{"formula": "BiScAl2O6", "sg": "I-42m", "case": "16 GPa", "xc": "BLYP", "calculated smallest direct gap [eV]": 3.013}
{"formula": "MnHg2Te3", "sg": "Cm", "case": "[010], [001] shear strain component = +3%", "xc": "optB86b-vdW+U", "largest spin moment on one atom [μB]": 4.415}
{"formula": "HfSi3O8", "sg": "R3m", "xc": "r²SCAN", "remark": "doubtful: it includes the strain energy of another functional's geometry", "formation energy [eV per atom]": -3.1}
{"formula": "CoAg3", "sg": "Pmm2", "case": "-1.5% [100] uniaxial strain", "xc": "PET-OMat-S (machine-learned potential)", "energy relative to the unstrained cell [meV/atom]": 1.429, "uniaxial stress, positive in tension [GPa]": -1.953}
{"formula": "InSbSe3", "sg": "R3m", "xc": "MACE-MPA-0+D3(BJ) (machine-learned potential)", "bulk modulus [GPa]": 38}
{"formula": "ordered Hf0.5Zr0.5SnS4", "sg": "P3m1", "xc": "PET-OMAD-S+D3(BJ) (machine-learned potential)", "elastic constant C44 [GPa]": 13.70, "Poisson's ratio (Hill average)": 0.242}
{"formula": "HfSnI8", "sg": "P2", "xc": "PBE+D3(BJ)", "volume [Å³ per atom]": 40}
{"formula": "CuGe2N3", "sg": "Cmc21", "case": "-1.6% biaxial strain in the (001) plane", "xc": "GGA-PBE", "volume [Å³ per atom]": 11}
{"formula": "beta-FeP4", "sg": "C2/c", "case": "-4.5% biaxial strain in the (001) plane, other dimensions held", "xc": "GGA-PBEsol", "mean electron effective mass [electron masses]": 0.57}
{"formula": "ordered Hf0.75Zr0.25Se2", "sg": "P-42m", "xc": "SevenNet-l3i5 (machine-learned potential)", "remark": "without LO-TO splitting", "highest zone-center phonon frequency [cm⁻¹]": 222}
{"formula": "ordered Mg0.5Zn0.5O", "sg": "P-4m2", "case": "[100], [001] shear strain component = +1.5%", "xc": "GGA-PBE", "static dielectric constant": 8}
{"formula": "chalcopyrite lithium indium diselenide", "lab value": "LiInSe2 (Pna21): Debye temperature 265 K (calorimetric, adiabatic microcalorimetry from 2 K)", "xc": "GGA-PBE", "elastic constant C33 [GPa]": 45.94, "elastic constant C44 [GPa]": 20.60, "Poisson's ratio (Hill average)": 0.304, "longitudinal speed of sound in a polycrystal [km/s]": 3.383, "transverse speed of sound in a polycrystal [km/s]": 1.796, "elastic Debye temperature [K]": 199.0}
{"formula": "HfSiGe2", "sg": "R3m", "xc": "GGA-PBEsol", "formation energy [eV per atom]": 0.4}
{"formula": "HfSnS4", "sg": "P-3m1", "case": "+1.2% biaxial strain parallel to (0001)", "xc": "LDA", "volume [Å³ per atom]": 22}
{"formula": "AgIn", "sg": "P-6m2", "xc": "PBE+D3(BJ)", "density of states within about 0.2 eV of the Fermi level [states/eV per atom]": 0.284}
{"formula": "NbMo3S8", "sg": "Pmm2", "case": "+4.5% [001] uniaxial strain", "xc": "PBE+D3(BJ)", "volume [Å³ per atom]": 18}
{"formula": "KBaZrNbO6", "sg": "F-43m", "xc": "MACE-MPA-0 (machine-learned potential)", "shear modulus (Hill average) [GPa]": 89.08, "Young's modulus (Hill average) [GPa]": 224.3, "elastic constant C11 [GPa]": 300.6, "elastic constant C12 [GPa]": 82.16, "elastic constant C44 [GPa]": 77.69, "Poisson's ratio (Hill average)": 0.259}
{"formula": "ordered CdS0.6Se0.2Te0.2", "sg": "Imm2", "case": "2 GPa", "xc": "vdW-DF", "calculated band gap [eV]": 0.5}
{"formula": "CoPdGe2", "sg": "P21", "xc": "GGA-PBEsol", "shortest distance from Pd to its first shell of neighbours [Å]": 2.477, "longest distance from Pd to its first shell of neighbours [Å]": 3.010}
{"formula": "NaBiSTe", "sg": "Pmm2", "xc": "GGA-PBE", "lattice constant a [Å]": 4.363, "lattice constant b [Å]": 5.830, "lattice constant c [Å]": 13.47, "density [g/cm³]": 5.692, "mean distance to the nearest neighbour [Å]": 2.881}
{"formula": "HgCd2SeTe2", "sg": "P3m1", "xc": "Stillinger-Weber (force field)", "lowest optical phonon at the zone centre (negative if imaginary) [cm⁻¹]": 38.75}
{"formula": "nordenskiöldine (CaB2SnO6)", "xc": "GGA-PBEsol", "mean electron effective mass [electron masses]": 0.69}
{"formula": "Ti5SiN8", "sg": "F-43m", "case": "-1% biaxial strain in the (001) plane", "xc": "mBJ", "calculated smallest direct gap [eV]": 1.099}
{"formula": "ordered GeS0.5Te0.5", "sg": "Pm", "case": "[001], [010] shear strain component = +3%", "xc": "CHGNet 0.3.0 (machine-learned potential)", "lowest optical phonon at the zone centre (negative if imaginary) [cm⁻¹]": 33.02}
{"formula": "CsAu3O2", "sg": "P-3m1", "case": "-2.25% biaxial strain parallel to (10-10)", "xc": "TPSS", "remark": "doubtful", "mean electron effective mass [electron masses]": 1.80}
{"formula": "GeSiO4", "sg": "Cc", "case": "+1.6% biaxial strain in the (001) plane", "xc": "GGA-PBE", "mean electron effective mass [electron masses]": 0.57}
{"formula": "ordered Hf0.25Zr0.75O2", "sg": "I-42m", "xc": "r²SCAN", "remark": "doubtful: it includes the strain energy of another functional's geometry", "formation energy [eV per atom]": -3.8}
{"formula": "ordered Ba0.5Sr0.5Ga2Te4", "sg": "C2", "case": "+0.75% [001] uniaxial strain", "xc": "GGA-PBEsol", "energy relative to the unstrained cell [meV/atom]": 0.205, "uniaxial stress, positive in tension [GPa]": 0.324}
{"formula": "In3GaO6", "sg": "R-3", "case": "R-3 order with 12% unlike pairs", "xc": "GGA-PBE", "density [g/cm³]": 6.817, "mean distance to the nearest neighbour [Å]": 2.078, "lattice constant a [Å]": 5.437, "lattice constant c [Å]": 29.12}
{"formula": "Hf4Ta2CN5", "sg": "P-3m1", "xc": "r²SCAN", "volume [Å³ per atom]": 11}
{"formula": "lithium sulfide", "sg": "Fm-3m", "case": "keeping the Li2Se lattice", "xc": "HSE06@PBE", "calculated band gap [eV]": 4.4}
{"formula": "KLi2BN2", "sg": "I4/mmm", "xc": "LDA", "volume [Å³ per atom]": 11}